Simulation summary

Compound; Space group; Case; Functional; Remark; Result; experiment
C18H4Cl4Sb4S4; P-1; -; r2SCAN+D3(BJ); -; V/N 17.3 A^3/atom; -
C2N4O4S3; C2/c; at a pressure of 3 GPa; HSE06+D3; -; "calculated min. direct gap 2.521 eV; hole effective mass (harmonic mean over directions) 2.075 m_0"; -
Rb2CsRuF6; Fm-3m; -; r2SCAN; -; "spin polarisation near the Fermi level -100 %; maximum site-projected spin moment 0.838 μB"; -
NbPd2; Immm; at 6 GPa; r2SCAN-L; -; "DOS within ~0.2 eV of EF 0.603 states/eV per atom; mean carrier speed at the Fermi energy 5.599 10⁵ m/s"; -
Sr2Ni2GeSi; P4mm; -; vdW-DF2; -; "reflectance R at λ = 589 nm 49.61 %; index of refraction at 589 nm 1.541; extinction coefficient at 589 nm 2.404; index of refraction at 193 nm 1.403; extinction coefficient at 193 nm 1.543"; -
TiSn2Pt2Se10; C2/m; -; OFR2; doubtful: it includes the strain energy of another functional's geometry; heat of formation -0.57 eV atom⁻¹; -
V5Cr3; P4/mmm; uniaxially strained by +1% along [110]; r2SCAN; -; "DOS within ~0.2 eV of EF 1.131 states/eV per atom; strain-induced change in total energy -0.188 meV per atom; uniaxial stress (tension positive) -0.331 GPa"; -
Ti3Rh2Cu2Al; Pmm2; lattice parameters set to Ti3Co2Cu2Al values; PBEsol; -; calculated VBM–CBM gap 0.00 eV; -
GaAl2C; P63/mmc; -; HSE06; doubtful: it includes the strain energy of another functional's geometry; heat of formation -0.07 eV atom⁻¹; -
AgAu5In4Sb4; P-1; at a pressure of 1.5 GPa; PBEsol; -; DOS within ~0.4 eV of EF 0.374 states/eV per atom; -
orthorhombic lanthanum tantalate; -; uniaxially strained by -1.5% along [100]; SevenNet-0+D3(BJ) (machine-learned potential); -; V/N 13.7 A^3/atom; unstrained LaTaO4 (Cmc21): volume = 13.72 Å³/atom (diffraction)
calcium titanate (CaTiO3); I4/m; lattice parameters set to PbTiO3 values; PBEsol; -; hole effective mass (harmonic mean over directions) 2.177 m_0; -
TaWCo6; Pmm2; -1% biaxial strain in the (001) plane; EAM (force field); -; "strain-induced change in total energy 2.074 meV per atom; mean in-plane normal stress in the tension-positive convention -2.767 GPa"; -
RbNaRhF6; P312; -; r2SCAN; -; min. optical phonon freq. at Γ (imag. as negative) 45.59 cm^-1; -
Hf3ZrNi4Ga2Sb2; C2; +2.4% uniaxial strain along [001], other dimensions held; SevenNet-0 (machine-learned potential); -; "strain-induced change in total energy 5.981 meV per atom; uniaxial stress (tension positive) 4.203 GPa"; -
LaCN2Cl; P21/m; -; PBEsol; -; "smallest first-neighbour distance of chlorine 3.007 angstrom; longest Cl bond length in the first coordination shell 3.430 angstrom"; -
Y2MnZrS6; R3; ferromagnetic alignment; HSE06; -; magnetic moment 0.50 Bohr magnetons per atom; -
Sr2AuZn3; Imm2; -; MACE-MPA-0 (machine-learned potential); -; "VRH shear modulus G 17.07 GPa; Hill Young's modulus EH 44.10 GPa; νH 0.292; longitudinal wave speed cL in a polycrystal 3.078 km s⁻¹; shear sound speed (polycrystalline) 1.669 km s⁻¹; ΘD (elastic) 188.0 K"; -
Zr2Ni12Si7; P-3; -3.6% biaxial strain parallel to (11-20); HSEsol; -; DOS within ~0.4 eV of EF 0.333 states/eV per atom; -
SiSb4Se7; P-3m1; -; BEEF-vdW; without LO-TO splitting; top zone-centre optical mode 241 cm^-1; -
LiLa2RuO6; C2/m; -2.4% biaxial strain parallel to (001); HSE06; -; "cell parameter a 9.401 angstrom; length of lattice vector b 5.350 angstrom; lattice constant c 5.633 angstrom; mass per unit volume 6.848 g/cc; mean NN distance 2.026 angstrom; smallest first-neighbour distance of lanthanum 2.377 angstrom"; -
ordered Nb0.8Ta0.2W; P4/mmm; -; PET-OMat-S (machine-learned potential); -; heat of formation -0.03 eV atom⁻¹; -
TaPt6Ga; P4/mmm; -; TM; -; heat of formation -0.62 eV atom⁻¹; -
PbCdSe2; I-42d; -; r2SCAN; -; CBM effective mass 0.48 m_0; -
ordered Hg0.2Mg0.8S; I-4; uniaxially strained by +3% along [110]; r2SCAN; -; V/N 23.4 A^3/atom; -
Cs2FeBrF6; I4/mmm; uniaxially strained by -1.2% along [110]; MACE-MPA-0 (machine-learned potential); -; V/N 20.5 A^3/atom; -
TeAsBr; P3m1; -; PBEsol+D3(BJ); -; calculated min. direct gap 0.773 eV; -
KAlSe2; I4/mcm; -; PBEsol+D3(BJ); -; "elastic modulus C33 104.2 GPa; elastic modulus C44 22.38 GPa; νH 0.220; longitudinal wave speed cL in a polycrystal 4.088 km s⁻¹; shear sound speed (polycrystalline) 2.450 km s⁻¹; ΘD (elastic) 279.9 K"; -
Rb2Sn2SbBi; P3m1; -; r2SCAN; -; calculated VBM–CBM gap 0.24 eV; -
ordered Cd0.5Hg0.5Se; P4/mmm; at a pressure of 1 GPa; r2SCAN; -; "cell parameter a 3.998 angstrom; lattice constant c 17.37 angstrom; mass per unit volume 8.448 g/cc; mean NN distance 2.825 angstrom; smallest first-neighbour distance of cadmium 2.817 angstrom; longest Cd bond length in the first coordination shell 2.842 angstrom"; -
CsZnP; P-6m2; -2.4% [1-100] uniaxial strain, lateral dimensions fixed; HSE06; -; "mean NN distance 2.802 angstrom; smallest first-neighbour distance of cesium 3.722 angstrom; longest Cs bond length in the first coordination shell 4.129 angstrom"; -
TaAlCo4Mo2; P-4m2; -; PET-OMat-S (machine-learned potential); -; min. optical phonon freq. at Γ (imag. as negative) 18.21 cm^-1; -